Computed values

formula	symmetry	case	expt.	theory	remark	result
BaMn2P2	#139	-	-	B3LYP	-	elastic stiffness c33 84.9 GPa; elastic stiffness c44 14.4 GPa; elastic stiffness c66 31.1 GPa
pyrochlore Sn2Ta2O7	-	-	a = 10.47 Å (diffraction)	MS2	-	unit-cell parameter a 10.628 Å
green phase BaDy2CuO5	-	-	volume 13.73 Å³/atom (diffraction)	PBE+D3	-	volume per atom 13.6 Å³/atom
rock salt strontium telluride	#225	at the r2SCAN+rVV10 geometry	smallest direct gap 3.6 eV (optical spectroscopy)	B3LYP	-	computed bandgap energy 2.98 eV
C15 ZrCo2	Fd-3m	-	a = 6.9 Å (C15)	vdW-DF3-opt2	-	unit-cell parameter a 6.844 Å
brucite (magnesium hydroxide)	-	-	formation enthalpy -924.54 kJ/mol (298.15 K)	HSEsol	-	ΔH_f -1.86 eV per atom
BaMn2Sb2	I4/mmm	-	ordered moment 3.83 μB (for Mn, at 6 K, by neutron diffraction, on a single crystal)	DFT-PBEsol	-	spin magnetic moment μ_S on the manganese atom 3.49 μB
YNiC2	#38	-	-	DFT-PBE	-	volume per atom 12.2 Å³/atom
rock salt praseodymium arsenide	-	-	-	HSE06+D3	4f levels left out	computed bandgap energy 0.00 eV
Ta4AlC3	#194	-	volume 12.64 Å³/atom (293 K, diffraction)	r2SCAN+D3	-	volume per atom 12.6 Å³/atom
B2 RuAl	Pm-3m	-	-	r2SCAN0	-	net magnetic moment μ 0.10 μB/atom
double perovskite barium magnesium tungstate	#225	-	-	DFT-PBEsol	-	ΔH_f -2.84 eV per atom
CePO4	P21/c	-	b = 7.025 Å (powder X-ray diffraction, on the paper's own axes)	DFT-PBE	-	unit-cell parameter a 6.508 Å; length of lattice vector b 7.106 Å; length of lattice vector c 8.266 Å; lattice parameter β 125.77 deg
calcium fluoride	#225	-	zone-centre TO phonon 270 cm⁻¹	r2SCAN-L	-	TO phonon wavenumber at the Brillouin zone centre 259 cm-1
Hg3AsS4Cl	#186	-	-	DFT-r2SCAN	-	ΔH_f -0.33 eV per atom
hexagonal iron germanide	#191	-	a = 4.993, c = 4.053 Å (B35 (CoSn-type) kagome, single crystal, 270 K, synchrotron single-crystal XRD)	r2SCAN0	-	unit-cell parameter a 5.082 Å; length of lattice vector c 4.208 Å
Hf3Si2	P4/mbm	-	-	DFT-r2SCAN	-	ΔH_f -0.84 eV per atom
andradite garnet Ca3Fe2Si3O12	-	-	-	revPBE+D3	in its own antiferromagnetic order	net magnetic moment μ 0.00 μB/atom
cubic lithium sulfide	-	-	formation enthalpy -441 kJ/mol (298 K)	DFT-r2SCAN	-	ΔH_f -1.52 eV per atom
zinc-blende CdTe	F-43m	-	band gap 1.43 eV (zincblende, 298 K)	r2SCAN0	-	computed bandgap energy 2.44 eV
Na7Co2O6	#15	-	-	rev-vdW-DF2	-	spin magnetic moment μ_S on the cobalt atom 2.35 μB; spin magnetic moment μ_S on the oxygen atom 0.27 μB
NaCl-type potassium bromide	-	at the r2SCAN+rVV10 geometry	refractive index 1.559 (cubic, at 589 nm, 298 K)	DFT-HSE06	on the structure from r²SCAN+rVV10, of the electrons alone, at long wavelengths	optical refractive index 1.57; double refraction 0.000
rock-salt PbTe	Fm-3m	-	smallest direct gap 0.32 eV (rocksalt, 300 K, direct)	r2SCAN, corrected for spin-orbit coupling	-	computed smallest valence-to-conduction band separation at the same k-point 0.15 eV
cubic perovskite potassium manganese fluoride	#221	-	bulk modulus 64.89 GPa (perovskite, single crystal, 298 K, adiabatic, ultrasonic pulse)	vdW-DF2	-	B_0 61 GPa